Calculated properties

G0W0@r²SCAN (with r²SCAN's spin-orbit coupling added) run on rhombohedral LaCsTe2 (R-3m, #166) finished: smallest direct bandgap in single-shot GW (G₀W₀) with spin–orbit effects = 2.94 eV, computed minimum direct gap minus fundamental gap from G0W0 with spin-orbit coupling = 0.60 eV
r²SCAN+rVV10 run on hexagonal silver oxide (P-3m1, #164) finished: solar absorptance of a flat surface = 49 %, plasmonic quality factor −ε1/ε2 at 633 nm = 0.28, optical reflectance for 633 nm light = 42 %, polarization contrast in reflectance at 633 nm = 7 points
r²SCAN+rVV10 run on monoclinic TlAuSe2O8 (C2/m, #12) finished: enthalpy of formation = -0.62 eV/atom
r²SCAN+rVV10 run on ScRu2 (P63/mmc) finished: maximum plasma frequency over all directions = 4.88 eV, ħω_p,max − ħω_p,min = 1.35 eV
r2SCAN run on cubic Pb3CaF8 (Pm-3m, #221) finished: clamped-ion permittivity ε∞ computed with the r2SCAN functional = 2.96
an optimally tuned hybrid (PBE-based) run on tetragonal Ac2O2Te (I4/mmm, #139) finished: tuned SR EXX fraction = 35.4 %, quadratic spread of the Wannier function used to tune the functional = 3.32 Å²
r2SCAN run on hexagonal Mg6Ca7Si14 (P6/mmm, #191) finished: net spin moment = 0.00 μB/atom
r2SCAN run on orthorhombic ScZnKTe3 (Cmmm, #65) finished: D_calc = 4.55 g/cc, decomposition energy (negative if stable) = 27 meV/atom, cohesive energy (E_coh) = 3.35 eV/atom
r2SCAN run on orthorhombic Hg2Mg (Fddd, #70) finished: enthalpy of formation = -0.13 eV/atom [experiment: Hg2Mg (I4/mmm): formation enthalpy -60.5 kJ/mol (298 K, Knudsen effusion mass spectrometry)]
r2SCAN run on hexagonal SnAg3 (P6_3/mmc, #194) finished: volume per atom = 18.9 Å³ per atom [experiment: SnAg3 (Pmmn): volume 18.49 Å³/atom (diffraction)]
r²SCAN, of the electrons alone, at long wavelengths run on hexagonal gallium telluride finished: optical birefringence = 0.413, refr. index = 2.900
HSE06 run on Pb3Ti3O6(BO3)2 (P31m) finished: computed minimum direct energy gap = 4.05 eV, computed band gap in the presence of spin-orbit coupling = 3.60 eV
r2SCAN run on monoclinic Hg4Mg6Sr5P10 (C2/m, #12) finished: D_calc = 4.81 g/cc, decomposition energy (negative if stable) = 24 meV/atom, cohesive energy (E_coh) = 3.10 eV/atom
the Bethe-Salpeter equation (on r²SCAN's bands) run on monoclinic Cs2S2O5 (P2_1/m, #11) finished: lowest singlet exciton binding energy from the Bethe–Salpeter equation = 1.801 eV, splitting between the lowest singlet and the lowest bright exciton = 59 meV, offset above S1 of the lowest singlet exciton that is not optically dark = 59 meV, total oscillator strength f_tot of the first bright exciton = 1.05 per nm³, oscillator strength f of the lowest-energy bright exciton, maximized over light polarization = 3.2 per nm³, exciton singlet–triplet splitting = 1527.9 meV
PBE run on hexagonal Ga2NiCa3Ge3 (P-62m, #189) finished: D_calc = 4.76 g/cc, decomposition energy (negative if stable) = 144 meV/atom, cohesive energy (E_coh) = 3.42 eV/atom, DOS at EF = 0.45 per eV per atom
r2SCAN run on Cs2ZrO3 (Cmcm) finished: enthalpy of formation = -2.67 eV/atom